Sr₂Rh₂Co intermetallic (space group Immm, No. 71) by DFT (LDA) -> density of states within about 0.2 eV of the Fermi level 1.079 states/eV per atom, spin polarisation near the Fermi level -48.70 %, largest spin moment on one atom 1.419 μB
PtI3 (space group P321) by mBEEF -> density of states within about 0.4 eV of the Fermi level 0.629 states/eV per atom
ScVTa₂O₈ (scandium vanadium tantalum oxide) (space group P2, No. 3), -1.5% biaxial strain in the (001) plane by PBEsol+DMFT -> largest lasting moment of a d shell in the paramagnet 1.943 μB, largest instantaneous moment of a d shell 2.141 μB
Na₂LiMnH₆ (sodium lithium manganese hydride) (space group P3̄m1, No. 164) by r2SCAN+rVV10 -> largest spin moment on one atom 1.647 μB
c-titanium disulphide, +2.25% shear strain between [001] and [110] by DFT (r2SCAN) -> energy relative to the unstrained cell 1.256 meV/atom, shear stress 0.951 GPa
ScCo₂Sn intermetallic (space group P4/mmm, No. 123), P4/mmm order with 67% unlike pairs by DFT (PBEsol) -> volume 14 Å³ per atom [lab value: ScCo2Sn (Fm-3m): volume = 14.81 Å³/atom (diffraction)]
Pd₂Pt₁₃ intermetallic (space group P1̄, No. 2) by EAM (force field) -> bulk modulus 284 GPa
PtCu₃ intermetallic (space group P4/nmm, No. 129), -2.4% biaxial strain in the (001) plane by MEAM (force field) -> volume 13 Å³ per atom
Hf4TiSSe9 (space group P3m1) by rVV10 -> lattice constant a 3.746 Å, lattice constant c 30.64 Å, density 6.709 g/cm³, mean distance to the nearest neighbour 2.665 Å
Te (tellurium) (space group Pm3̄m, No. 221), at 1.5 GPa by DFT (PBEsol) -> bulk modulus 66 GPa [lab value: Te (P3121) at ambient pressure: bulk modulus = 23 GPa (298 K)]
ordered Mg₀.₂₅Zn₀.₇₅Se₀.₅Te₀.₅ (space group Cmm2, No. 35) by DFT (r2SCAN) -> volume 27 Å³ per atom
L10 FeNi, -2.4% uniaxial strain along [001] by WC -> net moment 1.6 μB per atom [lab value: unstrained Fe0.5Ni0.5 (alloy, Fm-3m): saturation moment per atom = 1.65 μB (magnetisation)]
TlUF₆ (thallium uranium fluoride) (space group R3̄, No. 148) by hybrid DFT (HSE06) -> energy of formation -3.4 eV per atom
C8H7BrS2 (space group P-1) by DD-r2SCANH -> theoretical smallest direct gap 3.354 eV
ordered AlP₀.₄As₀.₆ (space group I4̄m2, No. 119) by PET-MAD-S 1.6 (machine-learned potential) -> volume 22 Å³ per atom
CsSe₃ (cesium selenide) (space group P1̄, No. 2) by DFT (LDA) -> mean electron mass 0.95 electron masses
SrCa₂In₂As₄ (strontium calcium indium arsenide) (space group P1, No. 1), P1 order by PBEsol+D3 (remark: doubtful: it includes the strain energy of another functional's geometry) -> energy of formation -0.9 eV per atom
ZrPt₇ intermetallic (space group Fm3̄m, No. 225), -3% uniaxial strain along [111] by v2-sregTM -> density of states within about 0.2 eV of the Fermi level 0.958 states/eV per atom
VTaO4 (space group P2/c) by hybrid DFT (HSE06) -> largest spin moment on one atom 1.666 μB
CH₆F₆N₃As (space group R3̄m, No. 166), at 3 GPa by r2SCAN+D3(BJ) -> lowest optical phonon at the zone centre (negative if imaginary) 76.91 cm⁻¹
Bi₂CN₂O₂ (space group P3̄m1, No. 164), +1.2% biaxial strain in the (10-10) plane by DFT (PBEsol) -> energy relative to the unstrained cell 1.875 meV/atom, mean in-plane stress, positive in tension 1.758 GPa
Ba4Cu8SnBiAs6 (space group I-42m) by DFT (r2SCAN) -> energy of formation -0.5 eV per atom
ordered InP₀.₄As₀.₄Sb₀.₂ (space group C2, No. 5) by DFT (PBEsol) -> energy of formation -0.2 eV per atom
Rh4Fe (space group R-3m) by hybrid DFT (HSE06) -> net moment 0.9 μB per atom